Computed values

According to PBEsol, CeNiAl4 [Cmcm] has a computed band gap of 0.00 eV. Measurements on CeNiAl4 (Cmcm) find a band gap of 0 eV (a metal, no gap).

At the evGW0@PBEsol level, monoclinic Ga3Al2As3PSb [C2] shows a computed band gap of 1.45 eV.

According to HISS, the (010) surface of Rb3LuF6 [C2/m] (9.9 Å film) has a computed band gap of 7.96 eV.

At the r2SCAN level, the (11-20) surface of MgPbF6 [R-3] (8.0 Å film) shows a computed band gap of 3.25 eV.

According to PBEsol, the (110) surface of MnFe2Ge [Fm-3m] (4.0 Å film) has a computed band gap of 0.00 eV.

According to HSE06, orthorhombic BaAu2P4 [Fddd] has a computed band gap of 0.81 eV.

According to LDA, tetragonal ScMnGe(001) surface [P4/nmm] (6.7 Å film) has a computed band gap of 0.00 eV.

According to HISS, tetragonal Co3Pt4Ni(100) surface [I4/mmm] (3.8 Å film) has a computed band gap of 0.00 eV.

At the HSE06 level, a (110) film of NbVMn2 (about 10 Å thick, with Re for the outermost Mn) shows a computed band gap of 0.00 eV.

According to r2SCAN, tetragonal Ba2SrMg [P4mm] has a computed band gap of 0.00 eV.

According to PBEsol, hexagonal Ti3Co2Cu3(10-10) surface [P-62m] (11.2 Å film) has a computed band gap of 0.00 eV.

At the r²SCAN+SOC level, B2 LuCd(110) surface (15.3 Å film) shows a computed band gap of 0.00 eV.

At the optB86b-vdW level, the (001) surface plane of orthorhombic Mg2Si (magnesium silicide) [Pnma] (4.0 Å film) shows a computed band gap of 0.00 eV. When bulk Mg2Si (Fm-3m) is measured, the band gap is 0.78 eV (optical indirect gap).

According to rVV10, triclinic MnAs2F12 [P-1] has a computed band gap of 1.41 eV.

According to HSE06, tetragonal Rh2Pd(100) surface [I4/mmm] (8.1 Å film) has a computed band gap of 0.00 eV.

At the PBEsol level, monoclinic Fe2Pd8Au(110) surface [C2/m] (11.2 Å film) shows a computed band gap of 0.00 eV.

According to HISS, orthorhombic Hf3Mo2Pd(010) surface [Cmmm] (20.6 Å film) has a computed band gap of 0.00 eV.

According to HSE06+D3(BJ), orthorhombic Nb5SeO [Cmmm] (remark: doubtful: it relaxed to a cell whose proportions differ from the given one's by over 8%) has a computed band gap of 0.00 eV.

At the HSE06 level, Pb3ZnSTe3 [Amm2] shows a computed band gap of 1.17 eV.

According to PBEsol+DMFT, the (001) surface plane of monoclinic NiSiO3 (nickel metasilicate) [C2/c] (4.9 Å film) (remark: doubtful: the cells may differ in a second way, such as a distortion that only some of them made, so their differences needn't come from the stated change) has a computed band gap of 4.92 eV.

According to HSE06, antifluorite magnesium germanide has a computed band gap of 0.52 eV. Experiment gives it a band gap of 0.57 eV.

According to HSE06, the (010) surface of Sc6PtCu5 [Cmmm] (20.5 Å film) has a computed band gap of 0.00 eV.

According to r²SCAN+D4, tetragonal RbMgBi [P4/nmm] has a computed band gap of 0.82 eV.

According to HSE06+D3, a sheet of monoclinic InAlCl6 [C2] (3 layers) has a computed band gap of 5.37 eV.